First-principles data

Formula; Symmetry; Theory; Remark; Formation energy per atom [eV per atom]; experiment
eskolaite (chromium sesquioxide); -; r2SCAN+rVV10; -; -2.49; formation enthalpy -1139.7 kJ/mol (298 K)
α-ZrCr2; -; LDA; -; -0.03; -
Ba4Cu3Ge20; Pm-3n; revPBE; -; -0.27; -
inverse spinel cupric ferrite; No. 74; HSE06+D3; D3 may have made this false; -1.46; CuFe2O4 (phase not stated): formation enthalpy -230.69 kcal/mol (single crystal, 298 K)
hexagonal vanadium diboride; -; PBEsol; -; -0.80; formation enthalpy -48.7 kcal/mol (298 K)
CaWO4; I41/a; HSE06, corrected for spin-orbit coupling; -; -2.66; formation enthalpy -1645.2 kJ/mol (single crystal, 298 K)
Cs3Nb2AsSe11; No. 9; MS2; -; -0.83; -
hexagonal chromium(I) hydride; -; vdW-DF2; -; 0.17; formation enthalpy -6 kJ/mol (298 to 423 K)
Cs2CO3; P21/c; HSE06; -; -1.78; formation enthalpy -1127 kJ/mol
silver palladium oxide Ag2PdO2; No. 71; RPBE; -; -0.12; -
Tl6SI4; No. 128; PBEsol; -; -0.52; formation enthalpy -595 kJ/mol (at 298 K, by electromotive force measurements)
Tl3TaS4; I-43m; PBE+D3; -; -0.68; -
delafossite copper(I) chromite; -; optB86b-vdW; -; -1.56; formation enthalpy -670.8 kJ/mol, or -1.738 eV/atom (delafossite 3R, powder, 298 K, third-law analysis of literature emf data with measured heat capacity)
CuFeS2 (copper iron disulfide); No. 122; revPBE+D3; D3 may have made this false; -0.44; formation enthalpy -194.9 kJ/mol (chalcopyrite, 298.15 K)
HgCl (mercury monochloride); No. 139; r2SCAN-L; -; -0.67; formation enthalpy -265.22 kJ/mol for Hg2Cl2 (298 K)
ThOS (thorium oxide sulfide); No. 129; r2SCAN+rVV10; -; -3.41; -
cubic spinel zinc gallium oxide; -; r2SCAN; -; -2.00; -
CuAl2O4 (copper(II) aluminate); No. 227; r2SCAN; -; -2.53; formation enthalpy -1823 kJ/mol, or -2.6984 eV/atom (298 K)
ThSi2-type barium digermanide; No. 141; r2SCAN+rVV10; -; -0.61; -
β-disilver telluride; No. 14; r2SCAN; -; -0.09; formation enthalpy -36 kJ/mol (monoclinic, 298 K)
Eu3S4 (trieuropium tetrasulfide); No. 220; rev-vdW-DF2; -; -2.10; -
Li2SiO3 (dilithium metasilicate); No. 36; optB86b-vdW; -; -2.66; formation enthalpy -1648.1 kJ/mol (298 K)
NdVO4; I41/amd; r2SCAN0; -; -3.31; -
C15b ZrNi5; -; r2SCAN0; -; -0.29; formation enthalpy -209.9 kJ/mol (powder, calorimetry)